Calculated properties

tetragonal Mn1 S2 (P42/mnm) / HSE06 (remark: doubtful: this method may have relaxed the cell to another structure than the given one) / E_form -0.29 eV per atom; vs experiment: Mn1 S2 (hauerite, Pa-3): formation enthalpy = -223.8 kJ/mol (298 K)
tetragonal Al2 Cu1 (I4/mmm) / PET-OMAD-S (machine-learned potential) / mean atomic volume 14.1 Å3/atom; vs experiment: Al2 Cu1 (I4/mcm): volume = 14.96 Å³/atom (diffraction)
triclinic C19 Cr2 Fe3 O19 Sb2 (P-1), -2% uniaxial strain along [010] / r2SCAN / computed minimum direct band gap 1.879 eV
Sb2Te3 (R-3m), -0.75% biaxial strain in the (10-10) plane / r2SCAN+D3(BJ) / computed band-gap energy 0.00 eV; vs experiment: unstrained Sb2Te3 (rhombohedral tetradymite-type, R-3m): band gap = 0.26 eV (4.2 K, tunnelling spectroscopy)
CdHgZn4Te6 (P3m1) / HSE06 / computed band-gap energy 1.21 eV
orthorhombic C1 Ir1 Mg1 Ni1 Ru1 (Pmmm) / r2SCAN / incompressibility 228 GPa
trigonal Hf2 N6 Nb1 Si3 (P3m1) / MACE-MPA-0 (machine-learned potential) (remark: without LO-TO splitting) / highest-frequency Γ mode without LO–TO splitting 662 cm⁻¹
monoclinic ordered CdSnP0.5Sb1.5 (C2) / r2SCAN / mean atomic volume 32.3 Å3/atom